Calculated properties

GaAl4N5 in I-4, (100)-oriented surface, 13.9 Å slab by DFT-LDA => calculated band gap Eg 0.86 eV
SrVO3 in P2_1/m, Nb(V), substitution level 1/6 by DFT (PBEsol) => substitution energy E_sub 0.12 eV
Ti4Rh5Al in P4/mmm, (101) surface, 11.5 Å film by r2SCAN meta-GGA => mean nearest-neighbour distance 2.539 Å, distance between the top and bottom atomic planes of the slab 10.93 Å, min. internuclear distance 2.457 Å
Sc3InAl2N6 in C2/m by r2SCAN meta-GGA => calculated max. energy gap near EF 1.670 eV, calculated energy gap between occupied and unoccupied states 1.670 eV
SrAg6In4 in P3, Ge(In) (11-fold site), substitution level 1/12 by r2SCAN meta-GGA => density of states within about 0.4 eV of the Fermi energy 0.357 states/eV per atom
IrSbTe in Pca2_1 by HSE06 hybrid DFT => volume per atom 21.9 Å³ per atom
RuNi2Al3 in P-3m1, Ge(Al) (next to 6 Ni and 2 Ru), substitution level 1/18 by r2SCAN meta-GGA => substitution energy E_sub 1.27 eV
Na3Sn2F6Cl in R-3c, Pb(Sn), substitution level 1/4 by GW (G₀W₀@r2SCAN) => calculated max. energy gap near EF 5.096 eV, calculated energy gap between occupied and unoccupied states 5.096 eV; vs experiment: undoped Na3Sn2F6Cl (R-3c): optical gap 3.88 eV (UV-vis-NIR diffuse reflectance edge)
Ti3Ir2Ge3 in P-62m, neutral V(Ge), 24 atoms/cell by r2SCAN meta-GGA (remark: doubtful: the average over energy may be far from the value at the Fermi level itself, and can even change the other way) => density of states within about 0.4 eV of the Fermi energy 0.633 states/eV per atom
V4Mo in R-3m, (0001)-oriented surface, 4.3 Å slab by r2SCAN meta-GGA => workfunction 3.57 eV
TaNbW2 in F-43m, Zr substituting for Nb, 1 in 8 by r2SCAN meta-GGA => cell parameter a 6.458 Å, avg. dopant–NN distance (8 neighbors) 2.833 Å, relative change in mean atomic volume 0.632 %
SrMg6Ge2 in P4/mmm, Ga(Ge), substitution level 1/8 by r2SCAN+SOC => density of states within about 0.4 eV of the Fermi energy 0.305 states/eV per atom
SrScIn, (100) slab, thickness t ≈ 7 Å (ordered-cell indices), Sn substitution at the outermost In sites by r2SCAN meta-GGA => density of states within about 0.2 eV of the Fermi energy 1.171 states/eV per atom
Ta4Ru in I4/m, (100) surface, 10.8 Å film by r2SCAN meta-GGA => workfunction 3.82 eV
PtSSe in P-3m1 by optB88-vdW => volume per atom 20.5 Å³ per atom
Ba4SrB3N6 in Im-3m, neutral V(Ba), 28-atom cell, μi = μi(pure element) by MACE-MPA-0 (machine-learned potential) => formation energy 1.64 eV